In2Al3P4Sb(11-20) (R3m), 6.1 Å thick film by HSE -> calculated band gap Eg 0.84 eV
Ba2LaTaO6 (R-3), La-site Ca, site fraction 1/4 by r2SCAN+rVV10 -> calculated largest energy gap near the Fermi level 4.299 eV, calculated HOMO-LUMO gap 0.000 eV
Ti2GeO6 (P42/mnm) by r2SCAN+D3(BJ)-ATM -> volume 10.0 Å³ per atom
V6MoRu (P4/mmm), vanadium-site Mn (site 1 of 3), site fraction 1/24 by BEEF-vdW -> electronic DOS in a window of about ±0.4 eV centered on the Fermi energy 0.934 states/eV per atom
LiMnPt2Sn2 (P-4m2) by SevenNet-l3i5 (machine-learned potential) -> Voigt–Reuss–Hill shear modulus 18.43 GPa, isotropic Young's modulus in the Voigt–Reuss–Hill (VRH) scheme 51.62 GPa, ΔH_mix relative to LiPtSn (F-43m) and MnPtSn (F-43m) 15.54 meV per atom, ν_VRH 0.400, polycrystalline longitudinal elastic wave velocity vl 3.411 km/s, aggregate shear-wave velocity VS 1.391 km/s
CdIn8 (I4/mmm) by GGA-PBEsol -> a 9.921 Å, lattice parameter c 4.526 Å, density 7.686 g/cm³, mean nearest-neighbour (NN) spacing 3.229 Å, In–neighbour distance averaged over the 12 closest atoms 3.276 Å
Ru3CoAgAl5 (Cm), neutral Ru vacancy (next to 1 Ag, 7 Al, 2 Co and 4 Ru), 30-atom cell by r2SCAN+rVV10 -> electronic DOS in a window of about ±0.4 eV centered on the Fermi energy 0.406 states/eV per atom, spin polarisation in the vicinity of the Fermi level -20.27 %, net spin magnetic moment per cell 7.599 μ_B, maximum site-projected spin moment 2.227 μ_B
InTe (I4/mcm), In-site Y (4-fold site), site fraction 1/16 by HSE -> calculated largest energy gap near the Fermi level 0.452 eV, calculated HOMO-LUMO gap 0.452 eV [observed: undoped InTe (tetragonal TlSe-type, I4/mcm): band gap 0.4 eV (77 K, scanning tunnelling spectroscopy)]
Pt2Sn3 (P63/mmc), Pt-site Pb, Pb doping level: 6.25% by HISS -> electronic DOS in a window of about ±0.4 eV centered on the Fermi energy 0.245 states/eV per atom
RhCoNi4Al6 (Pmm2) by GGA-PBEsol -> electronic DOS in a window of about ±0.4 eV centered on the Fermi energy 0.502 states/eV per atom, spin polarisation in the vicinity of the Fermi level -1.08 %, maximum site-projected spin moment 0.339 μ_B
Au2SnBi(100) (Pmmn), 11.0 Å thick film by vdW-DF3-opt1 (remark: doubtful) -> electronic DOS in a window of about ±0.2 eV centered on the Fermi energy 0.427 states/eV per atom
Si(001) (C2/m), H-terminated 12.5 Å slab by HISS -> calculated Eg^dir 1.594 eV [observed: bulk Si (diamond, Fd-3m): smallest direct gap 3.4 eV (approximate)]
Mg8Pt2Ni(110) (C2/m), 12.8 Å thick film by GGA-PBEsol -> electronic DOS in a window of about ±0.2 eV centered on the Fermi energy 0.398 states/eV per atom
RbSb (P212121), (001) surface, 12.7 Å film by HISS -> calculated Eg^dir 1.470 eV [observed: bulk RbSb (P212121): band gap 0.88 eV]
SnO2 (Fd-3m) by r²SCAN -> polycrystalline longitudinal elastic wave velocity vl 5.597 km/s, aggregate shear-wave velocity VS 3.253 km/s, elastic Debye temperature θD 436.7 K [observed: SnO2 (P42/mnm): Debye temperature 570 K; SnO2 (rutile, P42/mnm): longitudinal speed of sound 7.14 km/s (polycrystal), transverse speed of sound 3.75 km/s (polycrystal)]
LaPS (Pnma) by LDA -> calculated HOMO-LUMO gap 0.200 eV
YV4Fe8 (I4/mmm), neutral Fe vacancy (site 2 of 2), 26-atom simulation cell by GGA-PBEsol (remark: doubtful) -> average outward displacement of the defect's nearest neighbors -0.004 Å, maximum host-atom displacement 0.090 Å
MnAl (Pm-3m) by r2SCAN+rVV10 -> net magnetization 1.58 Bohr magnetons per atom
Cs2TaF2Br4(110) (C2/m), 6.1 Å thick film by HSE -> electronic DOS in a window of about ±0.2 eV centered on the Fermi energy 0.553 states/eV per atom
Rb2As3 (Fmmm), neutral As vacancy (site 2 of 2), 30-atom simulation cell by DD-r2SCANH -> calculated HOMO-LUMO gap 0.834 eV, net spin magnetic moment per cell 1 μ_B, maximum site-projected spin moment 0.174 μ_B
La2GaAlSi4 (Amm2) by PET-MAD-S 1.6 (machine-learned potential) -> aggregate shear-wave velocity VS 3.027 km/s, elastic Debye temperature θD 366.1 K
YSc2ZrSb2(100) (I4mm), 6.2 Å thick film by r²SCAN -> surface energy 1.20 J/m^2
LiZrRhPb(110) (F-43m), 13.7 Å thick film by r²SCAN -> surface energy 1.46 J/m^2
Ge5Si4C(11-20) (R3m), 5.7 Å thick film by HSE -> electron work function 4.62 eV
Ta2W2C3Si(010) (C2/m), 7.7 Å thick film by HSE -> electron work function 4.36 eV
Co3SiGe3 (Cm) by r²SCAN -> heat of formation -0.05 eV/atom
InGeTe (C2/m) by r2SCAN+D3(BJ) -> calculated band gap Eg 0.00 eV
MoWPt6Cu4 (I4/mmm) by rev-vdW-DF2 (remark: doubtful: it includes the strain energy of another functional's geometry) -> heat of formation -0.23 eV/atom
Sn3SbBi3 (P-1), neutral Bi vacancy (next to 2 Bi, 1 Sb and 3 Sn), 28-atom simulation cell by GGA-PBEsol -> electronic DOS in a window of about ±0.4 eV centered on the Fermi energy 0.568 states/eV per atom
MgPd2As (Cmcm) by r²SCAN -> calculated band gap Eg 0.00 eV
β-GaS (P63/mmc), S-site Te, site fraction 1/16 by LDA (remark: doubtful: it includes the strain energy of another functional's geometry) -> energy of substitution 1.14 eV
NbCo2Cu (Fm-3m) by GGA-PBEsol -> lowest optical-branch frequency at the BZ center (negative for an imaginary mode) 210.0 cm-1